tantalum niobium oxide (Ta3NbO5) (Cm) by r2SCAN => mean distance from the O site to its first shell of neighbours 2.209 Å
PdCl2 (Pa-3) by v2-sregTM => calculated band gap 0.0 eV
ruthenium germanide (Ru3Ge) (Fm-3m), same cell size and shape as Co3Ge by PBEsol+DMFT => calculated band gap 0.0 eV
ZnSb2O6 (P-31m) by r2SCAN => calculated smallest direct gap 2.415 eV [experiment: ZnSb2O6 (tri-rutile, P42/mnm): band gap 3.38 eV (single crystal, optical absorption)]